Simulation summary

- HfNbCN [P3m1]: PET-MAD-S 1.6 (machine-learned potential) (remark: without LO-TO splitting) maximum zone-center phonon frequency (no LO-TO splitting) 695 cm-1
- Ge3 Pb1 [#63]: DFT-r2SCAN (remark: without LO-TO splitting) maximum zone-center phonon frequency (no LO-TO splitting) 263 cm-1
- delafossite LaCuO2 [R-3m]: DFT-PBEsol (remark: without LO-TO splitting) maximum zone-center phonon frequency (no LO-TO splitting) 648 cm-1; vs lab value: highest zone-centre phonon = 652 cm⁻¹ (3-layer polytype, powder, Raman)
- HfWSi4 [Amm2]: MACE-MPA-0 (machine-learned potential) (remark: without LO-TO splitting) maximum zone-center phonon frequency (no LO-TO splitting) 395 cm-1
- Ge1 O4 Si1 [#113], at the lattice parameters of SnSiO4: DFT-PBE (remark: without LO-TO splitting) maximum zone-center phonon frequency (no LO-TO splitting) 699 cm-1
- Al2 As1 Sb1 [#160]: PBE+D3(BJ) (remark: without LO-TO splitting) maximum zone-center phonon frequency (no LO-TO splitting) 362 cm-1
- ZrTa2 [I4/mmm], -3% uniaxial strain along [001]: DFT-PBEsol (remark: without LO-TO splitting) maximum zone-center phonon frequency (no LO-TO splitting) 187 cm-1
- Se1 Te1 Zn2 [#115]: DFT-PBE (remark: without LO-TO splitting) maximum zone-center phonon frequency (no LO-TO splitting) 184 cm-1
- polar orthorhombic zirconium oxide, +3% isotropic strain within the (100) plane: DFT-r2SCAN (remark: without LO-TO splitting) maximum zone-center phonon frequency (no LO-TO splitting) 684 cm-1; vs lab value: unstrained ZrO2 (monoclinic, P21/c): highest zone-centre phonon = 753 cm⁻¹ (powder, Raman spectroscopy)
- Al3GaS6 [R3]: DFT-PBE (remark: without LO-TO splitting) maximum zone-center phonon frequency (no LO-TO splitting) 385 cm-1
- Pt2Mo-type VNi2 [Immm], +2% uniaxial strain along [100], other dimensions held: DFT-PBEsol (remark: without LO-TO splitting) maximum zone-center phonon frequency (no LO-TO splitting) 268 cm-1
- Ag1 Cu1 Ge1 Pd1 [#216]: PET-MAD-S 1.6 (machine-learned potential) (remark: without LO-TO splitting) maximum zone-center phonon frequency (no LO-TO splitting) 167 cm-1
- Co1 Fe1 Pd1 Pt1 [#47]: EAM (force field) (remark: without LO-TO splitting) maximum zone-center phonon frequency (no LO-TO splitting) 254 cm-1
- CsI [Pm-3m], on the lattice of CsBr: PET-OMat-S (machine-learned potential) (remark: without LO-TO splitting) maximum zone-center phonon frequency (no LO-TO splitting) 77 cm-1; vs lab value: unstrained CsI (Pm-3m): highest zone-centre phonon = 63.7 cm⁻¹ (give or take 1.7)
- β-quartz GeO2 [P6222]: DFT (LDA) (remark: without LO-TO splitting) maximum zone-center phonon frequency (no LO-TO splitting) 1028 cm-1; vs lab value: GeO2 (rutile-type, P42/mnm): highest zone-centre phonon = 873 cm⁻¹ (300 K, micro-Raman spectroscopy)
- FeAs2 [Pnnm]: vdW-DF (remark: without LO-TO splitting) maximum zone-center phonon frequency (no LO-TO splitting) 294 cm-1
- Se1 Te1 Ti1, two-dimensional (2D) nanosheet, at the lattice parameters of MoSeTe: PET-OMAD-S (machine-learned potential) (remark: without LO-TO splitting) maximum zone-center phonon frequency (no LO-TO splitting) 319 cm-1
- Hg6 S5 Se1 [#156]: PET-MAD-S 1.6 (machine-learned potential) (remark: without LO-TO splitting) maximum zone-center phonon frequency (no LO-TO splitting) 275 cm-1
- wurtzite indium(III) antimonide: DFT-PBE (remark: without LO-TO splitting) maximum zone-center phonon frequency (no LO-TO splitting) 166 cm-1; vs lab value: InSb (zincblende, F-43m): highest zone-centre phonon = 179.6 cm⁻¹ (300 K, polarized micro-Raman)
- Ge1 Ru2 Si1 [#4]: PET-OMat-S (machine-learned potential) (remark: without LO-TO splitting) maximum zone-center phonon frequency (no LO-TO splitting) 409 cm-1
- O4 Si1 Sn1 [#65]: DFT-PBEsol (remark: without LO-TO splitting) maximum zone-center phonon frequency (no LO-TO splitting) 826 cm-1
- Mg3Cd5S7Se [P3m1]: MACE-MPA-0 (machine-learned potential) (remark: without LO-TO splitting) maximum zone-center phonon frequency (no LO-TO splitting) 349 cm-1
- α-germanium monotelluride [#160], -1.5% isotropic strain within the (0001) plane: WC (remark: without LO-TO splitting) maximum zone-center phonon frequency (no LO-TO splitting) 126 cm-1; vs lab value: unstrained GeTe (rhombohedral ferroelectric, R3m): highest zone-centre phonon = 127 cm⁻¹ (Raman scattering)
- 2H-WSe2 [P63/mmc], -1% biaxial strain in the (0001) plane: PET-OMat-S+D3(BJ) (machine-learned potential) (remark: without LO-TO splitting) maximum zone-center phonon frequency (no LO-TO splitting) 307 cm-1; vs lab value: unstrained WSe2 (P63/mmc): highest zone-centre phonon = 310 cm⁻¹ (resonant Raman scattering)